Within GW (G0W0@r2SCAN), Sr2ZnGe2O7 melilite (start: r²SCAN) is found to have a calculated Eg of 6.0 eV. When it is measured, the band gap is 4.31 eV (powder, 295 K, diffuse reflectance).
Within HSE06, zinc-blende AlSb is found to have a calculated direct band gap of 2.25 eV, a bandgap calculated with spin–orbit coupling (SOC) of 1.55 eV, a calculated density of 4.20 g/cc and a ΔE vs. competing phases of -289 meV per atom. As measured, it has a smallest direct gap of 2.38 eV (sphalerite), a band gap of 1.62 eV (cubic, 298 K) and a density of 4.26 g/cm³ (300 K).